First-principles data

Task: estimate the r2SCAN meta-GGA result for a neutral Ge vacancy (VGe) in GeSi4 (No. 5) (30-atom simulation cell).
Answer: calculated energy separation between the highest filled and lowest empty states 0.000 eV

Task: estimate the vdW-DF-cx result for a (101)-oriented HfSnO4 surface (No. 141) (9.7 Å thick layer) (remark: doubtful: it includes the strain energy of another functional's geometry).
Answer: surface energy σ 1.20 J/m2

Q: What does DFT (PBEsol) give for AuCuSn2 (R3)?
A: The D(E) averaged from about 0.4 eV below to about 0.4 eV above E_F is 0.346 states/eV per atom.

Q: What does DFT (PBE) give for In4P3N (No. 215) (remark: doubtful)?
A: The D(E) averaged from about 0.4 eV below to about 0.4 eV above E_F is 0.059 states/eV per atom.

Q: What does DFT (PBEsol) give for Mg2GeSiO6 (No. 146)?
A: The a-axis lattice constant is 4.862 Å and the lattice parameter c is 13.66 Å.

Task: estimate the DFT-LDA result for a thin (100)-oriented layer of tungsten monophosphide (WP) (thickness ~11 Å, Sb replacing the outermost P atoms).
Answer: work function φ 4.91 eV

Q: What does DFT (PBE) give for a neutral O vacancy (VO) in MgZnO2 (No. 115) (32-atom simulation cell)?
A: The calculated largest spacing between adjacent energy levels near the Fermi level is 2.276 eV and the calculated energy separation between the highest filled and lowest empty states is 2.276 eV.
As measured, Mg0.5Zn0.5O (alloy) has a band gap of 4.5 eV (film, metastable solid solution).

Q: What does r2SCAN+rVV10 give for a (100)-oriented rutile-type iridium(IV) oxide surface (6.8 Å thick layer)?
A: The surface energy σ is 2.69 J/m2.

Task: estimate the DFT (PBEsol) result for a (001)-oriented FeSi-type AuBe surface (11.6 Å thick layer).
Answer: avg. NN distance r_NN 2.396 Å, film thickness (nucleus to nucleus) 9.943 Å and minimum atomic pair distance r_min 2.311 Å

Q: What does r2SCAN+D3(BJ) give for WMoTe2Se2 (Pm)?
A: The volumetric mass density is 8.286 g cm⁻³, the avg. NN distance r_NN is 2.591 Å, the a-axis lattice constant is 5.905 Å, the cell length b is 3.414 Å, the lattice parameter c is 13.78 Å and the lattice parameter β (conventional cell) is 91.72 °.

Task: estimate the r2SCAN meta-GGA result for W2HfMoSe8 (No. 1) (remark: doubtful: it includes the strain energy of another functional's geometry).
Answer: heat of formation -0.74 eV per atom

Q: What does r2SCAN meta-GGA give for Al at a substitutional site (AlPd) in palladium (Pd) (No. 225) (substituted fraction x = 1/27)?
A: The a-axis lattice constant is 3.905 Å, the average nearest-neighbor distance at the 12-coordinate dopant site is 2.727 Å and the relative change in volume per atom is -0.454 %.

Q: What does DFT (PBE) give for LiCaMg2 (No. 123)?
A: The B_0 is 25 GPa.

Task: estimate the rev-vdW-DF2 result for a 2D slab of cobaltous iodide (CoI2) (No. 164) (4-layer).
Answer: calculated energy gap 0.00 eV

Q: What does DFT (PBEsol) give for hexagonal gadolinium sesquioxide (No. 164)?
A: The mean atomic volume is 13.9 Å^3/atom.
When Gd2O3 (Ia-3) is measured, the volume is 15.80 Å³/atom (293 K, diffraction).

Task: estimate the PBEsol+D3 result for a 2D slab of Ga2TeSe (No. 164) (thickness 1 layer) (remark: doubtful).
Answer: EA 3.79 eV

Q: What does DFT (PBE) give for a sheet of Ge3Si3P4As2 (remark: doubtful)?
A: The valence band maximum below the vacuum level is 5.65 eV.

Q: What does DFT (PBEsol) give for a (010)-oriented Ti2N2O surface (No. 36) (6.0 Å thick layer)?
A: The surface energy σ is 1.42 J/m2.

Q: What does DFT (PBEsol) give for a neutral N interstitial defect (N_i) in TiMoAl6 (No. 12) (24-atom simulation cell)?
A: The D(E) averaged from about 0.4 eV below to about 0.4 eV above E_F is 0.365 states/eV per atom.

Q: What does PBE+D3(BJ) give for a neutral Se vacancy (VSe) (site 3 of 4) in WMo3Se8 (No. 25) (24-atom simulation cell)?
A: The mean outward relaxation of the nearest neighbours around the defect is -0.046 Å and the maximum atomic displacement in the host lattice is 0.057 Å.

Q: What does PET-OMat-S (machine-learned potential) give for TiTaAl4 (P2/m)?
A: The Voigt–Reuss–Hill shear modulus is 72.63 GPa, the VRH Young's modulus is 181.2 GPa, the Poisson's ratio (Hill) is 0.247, the polycrystalline longitudinal sound velocity is 6.103 km/s, the v_t (polycrystal) is 3.536 km/s and the Debye temperature Θ_D from the average sound velocity is 463.2 K.

Q: What does HSE06@PBE give for a sheet of InGaSe2 (P-3m1) (4 layers)?
A: The calculated energy gap is 1.25 eV.

Q: What does DFT (PBEsol) give for a (010)-oriented Li2Ga surface (No. 63) (9.4 Å thick layer)?
A: The surface energy σ is 1.29 J/m2.

Task: estimate the DFT (PBEsol) result for a sheet of Zr2V2S3Se5.
Answer: avg. NN distance r_NN 2.476 Å, height difference Δz between the highest and lowest atoms 3.309 Å, a-axis lattice constant 3.462 Å, cell length b 12.03 Å and average distance between Zr and its 6 nearest neighbours 2.580 Å